Relaxed structures from a DFT study of interstitial Pd in Y2O3 (Ia-3)

They can include metastable forms and reference structures, such as a clean host or a free molecule. Learned potentials proposed many of the starting structures, and made any amorphous part.

A periodic cell (O48PdY32, charge -1, atomic moments summing to 0.8 μB), relaxed in r2SCAN with forces of up to 0.13 eV/Å left:
81
Lattice="0 0 -10.6087 0 10.6087 0 10.6087 0 0" pbc="T T T"
Y 8.006 2.297 -10.593
Y 2.707 3 -10.602
Y 0.357 0.206 -10.527
Y 7.773 7.416 -10.547
Y 5.532 10.427 -10.447
O 6.825 3.909 -9.593
O 1.503 6.669 -9.563
O 3.828 1.34 -9.545
O 9.647 1.548 -9.194
O 1.071 3.796 -9.222
O 6.21 6.544 -9.18
O 4.189 9.081 -9.2
O 7.029 9.1 -9.171
O 3.919 4.239 -9.121
O 9.209 6.381 -9.094
O 1.393 9.548 -9.055
O 6.704 1.208 -9.026
Y 5.294 2.662 -8.284
Y 0.04 7.923 -8.304
Y 2.353 5.315 -7.953
Y 8.208 0.004 -7.926
Y 7.601 5.255 -7.942
Y 3.05 10.598 -7.922
Y 5.521 8.075 -7.715
Y 0.023 2.671 -7.568
O 1.416 1.056 -6.808
O 9.254 4.281 -6.775
O 3.956 6.341 -6.804
O 9.577 9.118 -6.767
O 4.278 1.502 -6.654
O 6.365 3.81 -6.669
O 1.057 6.823 -6.703
O 6.74 9.677 -6.587
O 6.861 6.702 -6.354
O 9.154 1.398 -6.298
O 1.529 3.961 -6.323
O 3.882 9.235 -6.336
Y 2.684 2.326 -5.296
Y 7.979 3.002 -5.29
Y 0.02 5.344 -5.289
Y 5.326 5.334 -5.327
Y 2.707 7.62 -5.338
Y 7.99 8.317 -5.287
Y 0.041 10.605 -5.333
Y 5.314 0.004 -5.249
O 3.854 3.932 -4.266
O 1.536 9.232 -4.27
O 6.826 1.395 -4.239
O 9.153 6.705 -4.233
O 1.07 1.49 -3.957
O 4.265 6.79 -3.953
O 9.602 3.836 -3.932
O 6.363 9.1 -3.931
O 3.959 1.082 -3.787
O 6.711 4.264 -3.811
O 1.393 6.375 -3.804
O 9.28 9.575 -3.845
Y 5.354 2.64 -2.965
Y 0.013 7.998 -2.914
Y 3.002 5.3 -2.674
Y 2.396 10.592 -2.673
Y 7.654 10.602 -2.681
Y 8.334 5.303 -2.65
Y 0.042 2.672 -2.344
Y 5.298 7.939 -2.342
O 9.333 1.079 -1.497
O 1.393 4.286 -1.488
O 6.644 6.261 -1.507
O 3.992 9.54 -1.465
O 4.251 3.77 -1.401
O 9.579 6.744 -1.373
O 1.158 9.18 -1.359
O 6.408 1.438 -1.345
O 1.635 1.461 -1.161
O 6.801 9.117 -1.242
O 3.803 6.646 -1.06
O 9.146 3.922 -1.045
Y 5.28 5.215 -0.021
Y 0.013 5.296 -0.001
Y 2.701 8.277 -0.005
Pd 8.652 9.836 -0.006
